{"compound": "AgCuNiSn", "space_group": "Pm", "system": "2 + 2 superlattice", "method": "GGA-PBE", "density of electronic states g(E) within roughly 0.4 eV on either side of the Fermi level [states/eV per atom]": 0.441}
{"compound": "ZrSeTe", "system": "two-dimensional crystal, double layer, 180° relative rotation, Te facing a hollow of the other layer", "method": "HSEsol", "calculated direct gap Eg,dir [eV]": 0.976}
{"compound": "Sn4SSe3", "space_group": "Pm", "method": "rev-vdW-DF2", "hole eff. mass (directional harmonic avg.) [m_e]": 0.466}
{"compound": "MoSSe", "space_group": "P63mc", "method": "PBE+D3(BJ)", "lattice constant a [Å]": 3.212, "c-axis lattice parameter [Å]": 12.37, "ρ_calc [g cm⁻³]": 6.221, "average distance from each atom to its closest neighbor [Å]": 2.444, "mean interatomic distance between selenium and its 3 nearest neighbouring atoms [Å]": 2.525}
{"compound": "Re2V2ZrHf", "space_group": "Imm2", "system": "1/1 SL", "method": "PET-OMAD-S (machine-learned potential)", "elastic-constant Debye temperature TD [K]": 250.8}
{"compound": "Sb2Te3 (antimony telluride)", "system": "two-dimensional crystal, bilayer, 180° twist, Te on top of Te", "method": "HSE", "calculated direct gap Eg,dir [eV]": 0.965}
{"compound": "AlGaNP", "space_group": "Pm", "system": "2 + 2 superlattice", "method": "GGA-PBE", "formation energy [eV per atom]": -0.41}
{"compound": "Ta2Co", "space_group": "Fm-3m", "method": "revTPSS", "remark": "doubtful: it includes the strain energy of another functional's geometry", "formation energy [eV per atom]": 0.36}
{"compound": "Zn2AuAgCo4", "space_group": "P2/m", "system": "1/1 SL", "method": "DFT-LDA", "volume [Å³/atom]": 12.3}
{"compound": "Bi2SeTe2", "system": "sheet, two layers, parallel, Te over Te", "method": "DFT-LDA", "remark": "doubtful", "valence band maximum below the vacuum level [eV]": 5.70}
{"compound": "BiPd2AsBr2", "space_group": "P21", "method": "GGA-PBE", "ρ_calc [g cm⁻³]": 7.044, "average distance from each atom to its closest neighbor [Å]": 2.529, "lattice constant a [Å]": 6.206, "unit-cell edge length b [Å]": 6.930, "c-axis lattice parameter [Å]": 7.200, "cell angle beta (conventional cell) [deg]": 91.42}
{"compound": "rutile vanadium dioxide", "method": "SevenNet-0 (machine-learned potential)", "volume [Å³/atom]": 10.4, "measured": "volume = 9.77 Å³/atom (diffraction)"}
{"compound": "SnGeSi4", "space_group": "I-4m2", "system": "1/1 SL", "method": "PET-OMat-S (machine-learned potential)", "volume [Å³/atom]": 23.2}
{"compound": "CoBr2 (cobalt(II) bromide)", "system": "two-dimensional crystal, bilayer, 180° twist, Br above subsurface Br", "method": "LDA+U", "valence band maximum below the vacuum level [eV]": 6.62}
{"compound": "VHfO4", "space_group": "I-4m2", "method": "GGA-PBEsol", "magnetic moment per atom [Bohr magnetons per atom]": 0.16}
{"compound": "Bi2SrBa3", "space_group": "Immm", "method": "GGA-PBE", "lattice constant a [Å]": 5.314, "unit-cell edge length b [Å]": 5.353, "c-axis lattice parameter [Å]": 18.99, "ρ_calc [g cm⁻³]": 5.640, "average distance from each atom to its closest neighbor [Å]": 3.621, "mean interatomic distance between bismuth and its 9 nearest neighbouring atoms [Å]": 3.750}